Computed values

HSE06 gives rhombohedral BiAgSe$_{2}$ [R$\bar{3}$m] a total magnetic moment per atom of 0.00 μ_B/atom. r2SCAN predicts that rhombohedral ScPa$_{3}$N$_{6}$ (scandium protactinium nitride) [R$\bar{3}$] has a D$_{calc}$ of 9.07 g/cm³, a decomposition energy (negative if stable) of 61 meV per atom and a cohesive energy per atom of 7.10 eV per atom. phonons alone in r2SCAN, at 300 K predicts that ScTiB2C [R3m] has a mean free path of conduction electrons at room temperature with the r2SCAN meta-GGA of 10.8 nm. r2SCAN gives tetragonal ThCoBeGa$_{2}$ intermetallic [I4mm] a maximum on-site magnetic moment of 1.27 μ_B, a J$_{s}$ of 0.00 T, a Fermi-level spin polarization magnitude of 0.0 % and an energetic preference for ferromagnetism over the lowest-lying alternative ordering of -31 meV per magnetic atom. optB86b-vdW predicts that monoclinic Cs$_{2}$Au$_{2}$Hg intermetallic [Cm] has an E$_{f}$ of -0.25 eV per atom. r2SCAN predicts that DyMgCu [P-62m] has an atomic volume of 21.0 A^3/atom. r2SCAN+rVV10 predicts that orthorhombic CsNa$_{2}$As (cesium sodium arsenide) [Pmmn] has an E$_{f}$ of -0.52 eV per atom. an optimally tuned hybrid (PBE-based, with a spin-orbit correction) gives tetragonal PbMoO$_{4}$ (lead molybdenum oxide) [I4$_{1}$/amd] a calculated energy difference ΔE$_{g}$ between the smallest direct and fundamental band gaps using the optimally tuned (OT) hybrid of 0.00 eV. r2SCAN gives cubic Be$_{3}$WN$_{4}$ (beryllium tungsten nitride) [P$\bar{4}$3m] a D$_{calc}$ of 6.20 g/cm³, a decomposition energy (negative if stable) of 21 meV per atom and a cohesive energy per atom of 5.77 eV per atom. r2SCAN predicts that cubic PdAgCd$_{2}$ intermetallic [Fm$\bar{3}$m] has a hyperbolic bandwidth of 0.00 eV, a C* of 43, a perceptual lightness L* of 92, a colour coordinate a* of 0.00, a CIELAB b* of 43 and a minimum principal-axis plasma energy ħω_p,min of 8.79 eV. r2SCAN predicts that trigonal NaBi$_{2}$InO$_{6}$ (sodium bismuth indium oxide) [P3] has a calculated energy band gap of 0.92 eV. PBE, from the Fermi surface gives D022 Al$_{3}$V an average plasma frequency of 1.23 eV. As measured, ZnPo (F-43m) has a volume of 31.39 Å³/atom (diffraction). r2SCAN+rVV10 gives zincblende ZnPo an atomic volume of 31.1 A^3/atom. r2SCAN predicts that cubic PaB$_{6}$ (protactinium boride) [Pm$\bar{3}$m] has a maximum on-site magnetic moment of 0.73 μ_B, a J$_{s}$ of 0.00 T, a Fermi-level spin polarization magnitude of 0.0 % and an energetic preference for ferromagnetism over the lowest-lying alternative ordering of -27 meV per magnetic atom. PBEsol gives KNi2In9 [P6/mmm] an E$_{f}$ of -0.15 eV per atom. the Bethe-Salpeter equation (on r2SCAN's bands) predicts that orthorhombic MgInCl$_{3}$ (magnesium indium chloride) [Cmcm] has a lowest singlet exciton binding energy from the Bethe–Salpeter equation of 0.713 eV, an energy of the first bright exciton relative to the lowest singlet exciton of 53 meV, an energy of the first non-dark singlet exciton relative to the lowest singlet of 53 meV, a total oscillator strength of the first bright excitonic transition of 2.99 per nm³, an oscillator strength f of the lowest-energy bright exciton, maximized over light polarization of 9.0 per nm³ and a singlet–triplet energy gap ΔE$_{ST}$ of 659.2 meV. In the lab, VCsOF4 (Pnma) shows a volume of 17.43 Å³/atom (diffraction). r2SCAN+rVV10 gives tetragonal VCsOF$_{4}$ [P4] an atomic volume of 17.7 A^3/atom. r2SCAN+rVV10 predicts that Cu3TeI [P-3m1] has a D$_{calc}$ of 6.71 g/cm³, a decomposition energy (negative if stable) of 31 meV per atom and a cohesive energy per atom of 3.36 eV per atom. Boltzmann equation in r2SCAN+U predicts that ScAlMoO6 [P321] (temperature: 300) has an average lattice thermal conductivity at room temperature (r2SCAN+U) of 4.16 W/m-K, a lowest directional κ$_{L}$ at room temperature (r2SCAN+U, phonon BTE) of 3.97 W/m-K, a ratio of κ$_{ph}$ along the most conductive direction to that along the least conductive (300 K, Boltzmann equation, r²SCAN+U) of 1.14, a mode-averaged phonon linewidth normalized by frequency at room temperature in r2SCAN with a Hubbard U correction of 3.0 % and a coherence fraction κ$_{C}$/κ$_{L}$ at room temperature (r2SCAN+U, BTE) of 19 %. r2SCAN+rVV10 gives cubic Tl$_{3}$InCl$_{4}$ (thallium indium chloride) [Im$\bar{3}$m] a frequency of the softest optical mode at the Brillouin-zone center of -31 cm^-1 and a maximum zone-center phonon frequency with LO-TO splitting of 169 cm^-1. r2SCAN gives Li4Cd5As5 [R3m] an atomic volume of 21.7 A^3/atom. r2SCAN+D4 predicts that rhombohedral Ge$_{2}$Te$_{3}$I$_{4}$ [R$\bar{3}$m] has an electron density-of-states effective mass of 0.43 m0, a minimum energy separation to the next conduction band for states near the CBM of 0.30 eV, an effective electron mass m$_{n}$* in the direction of lowest mass of 0.16 m0, an interband spacing to the next-higher band at the electron band edge of 0.43 eV, a hole density-of-states effective mass of 4.39 m0 and a smallest separation ΔE$_{min}$ to the next band for near-edge hole states of 0.39 eV. r2SCAN+rVV10 gives In3AlSe6 [P1] a calculated minimum direct energy gap of 1.71 eV. r2SCAN gives scheelite ScPO$_{4}$ a total magnetic moment per atom of 0.00 μ_B/atom.